Task: estimate the EAM (force field) result for AuCuAl2 [P-3m1].
Answer: volume 18 Å³ per atom

Task: estimate the SevenNet-l3i5+D3(BJ) (machine-learned potential) result for hexagonal AlInSc2O6 [No. 187] (remark: without LO-TO splitting).
Answer: highest optical phonon frequency at Γ 764 1/cm

Q: What does SevenNet-l3i5 (machine-learned potential) give for MnP-type nickel monosilicide [No. 62] (+2.4% biaxial strain in the (001) plane)?
A: The E_strained − E_unstrained is 8.381 meV per atom and the half-trace of the in-plane stress tensor (compression negative) is 4.425 GPa.

Q: What does DFT-PBE give for trigonal HgAg5SbO6 [No. 163] (-2.4% biaxial strain in the (11-20) plane)?
A: The perpendicular strain ε⊥ along the (11-20) normal is 3.293 %.

Q: What does vdW-DF-cx give for cubic PtAl2 [No. 225] (on the lattice of Al2Cu)?
A: The DOS within ~0.2 eV of EF is 0.376 states/eV per atom and the average vF is 10.12 10⁵ m/s.

Q: What does GW (G0W0 from PBE) give for cubic BaTiO3 [Pm-3m] (+1% uniaxial strain along [001])?
A: The computed band-gap energy is 3.1 eV.
Experiment gives unstrained BaTiO3 (Pm-3m) a band gap of 3.41 eV (thermal gap from high-temperature equilibrium conductivity (above 600 C), conductivity minimum vs PO2).

Q: What does DFT (LDA) give for trigonal HfVSe2S2 [No. 156]?
A: The magnetization M is 0.2 μ_B/atom.

Task: estimate the PBE+D3(BJ) result for rhombohedral GaTlSSe [No. 160].
Answer: volume 25 Å³ per atom

Task: estimate the LAK result for hexagonal gadolinium(III) oxide [No. 191].
Answer: magnetization M 2.8 μ_B/atom

Q: What does DFT-PBE give for monoclinic ordered ZnSe0.5Te0.5 [No. 3] (remark: doubtful: it includes the strain energy of another functional's geometry)?
A: The formation energy from the elements is -0.5 eV per atom.

Q: What does DFT-PBE give for Ti2CN [P4/mmm] (+1% uniaxial strain along [100])?
A: The DOS at EF is 0.323 states/eV per atom, the average vF is 5.908 10⁵ m/s, the E_strained − E_unstrained is 1.449 meV per atom and the uniaxial tensile stress (negative in compression) is 4.541 GPa.

Task: estimate the PET-OMAD-S (machine-learned potential) result for monoclinic Ti3HfSi3Ge [No. 6] (-1.6% biaxial strain in the (010) plane).
Answer: volume 15 Å³ per atom

Q: What does PET-OMat-S (machine-learned potential) give for cubic Cd3Nb [No. 221]?
A: The volume is 20 Å³ per atom.
Measurements on it find a volume of 18.72 Å³/atom (diffraction).

Task: estimate the CHGNet 0.3.0 (machine-learned potential) result for WV3O8 [Cmmm].
Answer: lowest optical-branch frequency at the BZ center (negative for an imaginary mode) -243.7 1/cm

Q: What does PBE0 give for GeIn3SbSe7 [P3m1] (-1.5% biaxial strain in the (0001) plane)?
A: The computed band-gap energy is 1.1 eV.

Q: What does DFT (LDA) give for monoclinic GeSi2N4 [No. 11] (+2% biaxial strain in the (001) plane)?
A: The CBM effective mass is 0.47 m₀.